Calculations on K2Mg(CO3)2 (dipotassium magnesium dicarbonate) (#8) with r²SCAN yield an average volume per atom of 13.1 Å^3/atom. With GGA-PBE, we obtain for NaAlPCl7 (R3) an average volume per atom of 34.9 Å^3/atom. With GGA-PBE, we obtain for YOsIrB2 (F222) an average volume per atom of 14.8 Å^3/atom. Calculations on CsLiF2 (C2/c) with HSE yield an average volume per atom of 18.2 Å^3/atom. When it is measured, the volume is 17.88 Å³/atom (diffraction). With r²SCAN, we obtain for EuRu2Si2 (#139) an average volume per atom of 17.4 Å^3/atom. Calculations on La2ScCl9 (P63) with HSE yield an average volume per atom of 30.8 Å^3/atom. With r²SCAN, we obtain for La2MgHfO6 (P21/c) an average volume per atom of 13.2 Å^3/atom. With r²SCAN, we obtain for AgCmO2 (#166) an average volume per atom of 18.1 Å^3/atom. Calculations on Rh2VSn (I4/mmm) with GGA-PBE yield an average volume per atom of 15.4 Å^3/atom. In the lab, Rh2VSn (I4/mmm) shows a volume of 15.04 Å³/atom (diffraction). Calculations on CaGe2Ir2 (#139) with GGA-PBE yield an average volume per atom of 18.4 Å^3/atom. Calculations on AlFe8Rh3 (#6) with r²SCAN yield an average volume per atom of 12.6 Å^3/atom. Calculations on As2EuNi2 (#139) with GGA-PBE yield an average volume per atom of 17.1 Å^3/atom.